Computed values

When Ta2PdS6 (C2/m) is measured, the volume is 19.25 Å³/atom (diffraction).
Q: What does PBE+D3(BJ) give for Ta₂PdS₆ (space group C2/m)?
A: The mean atomic volume is 19 Å³ per atom.

Task: estimate the WC result for the K_Sr defect in Sr₂LaFeO₆ (space group R-3) (1 in 6) (remark: doubtful: it includes the strain energy of another functional's geometry).
Answer: substitution energy E_sub 4.2 eV

Task: estimate the WC result for the Sb_Bi defect in MnBi (space group P6₃/mmc) (25% Sb).
Answer: net spin magnetization integrated over the cell 11.98 Bohr magnetons and largest local spin magnetic moment μ_spin 3.018 Bohr magnetons

Q: What does WC give for a (10-10)-oriented surface of HfZr₂N₃ (space group P-3m1) (11.2 Å film)?
A: The electronic density of states near the Fermi level (within about 0.2 eV) is 0.362 states/eV per atom.

Q: What does DFT-PBE give for the Liᵢ× defect in Föppl-structure LiO (32-atom cell)?
A: The net spin magnetization integrated over the cell is 1 Bohr magnetons and the largest local spin magnetic moment μ_spin is 0.347 Bohr magnetons.

In the lab, SrO (Fm-3m) shows an electron affinity of 1 eV.
Q: What does DFT-r2SCAN give for a (110)-oriented surface of rocksalt SrO (9.1 Å film)?
A: The electron affinity (EA) is 1.1 eV.

Q: What does DFT-r2SCAN give for a neutral Al vacancy in InAlSb2 (space group P3m1) (36-atom cell, from the pure elements) (remark: doubtful: it includes the strain energy of another functional's geometry)?
A: The energy of formation is 2.6 eV.

Task: estimate the DFT-r2SCAN result for the (111) surface of L12 NbZn3 (space group Pm-3m) (4.5 Å film).
Answer: electronic density of states near the Fermi level (within about 0.2 eV) 0.813 states/eV per atom

Task: estimate the Stillinger-Weber (force field) result for Cd₄Hg₄SSeTe₆ (space group Pmm2).
Answer: mean atomic volume 32 Å³ per atom

Task: estimate the DFT (LDA) result for the Hᵢ× defect in cubic Ti₂C (24-atom cell, C-rich) (remark: doubtful: it includes the strain energy of another functional's geometry).
Answer: energy of formation -1.4 eV

Q: What does DFT-PBE give for the Nᵢ× defect in fcc Au (27-atom cell)?
A: The maximum displacement of a host atom from its unrelaxed position is 0.243 angstrom.

Task: estimate the DFT-r2SCAN result for AlB3N4 (space group P63mc).
Answer: crystallographic density Dx 3.436 g/cm^3, average distance from each atom to its closest neighbor 1.617 angstrom, unit cell dimension a 5.430 angstrom, cell parameter along the c axis 4.369 angstrom, average distance from Al to its 4 nearest neighbors 1.814 angstrom and average distance from B to its 4 nearest neighbors 1.606 angstrom

Task: estimate the DFT-PBEsol result for the (100) surface of TaNb (space group P21/m) (8.4 Å film).
Answer: work function 4.0 eV

Q: What does CHGNet 0.3.0+D3(BJ) (machine-learned potential) give for a (11-20)-oriented surface of MgZnO₂ (space group R-3m) (6.1 Å film)?
A: The γ_surf is 1.9 J/m².

Q: What does DFT-r2SCAN give for a (110)-oriented surface of half-Heusler HfNiSn (space group F-43m) (4.3 Å film)?
A: The computed direct gap Eg,dir is 0.582 eV.

Q: What does revPBE+D3(BJ) give for a (110)-oriented surface of rocksalt SrS (space group Fm-3m) (8.5 Å film)?
A: The electron affinity (EA) is 1.7 eV.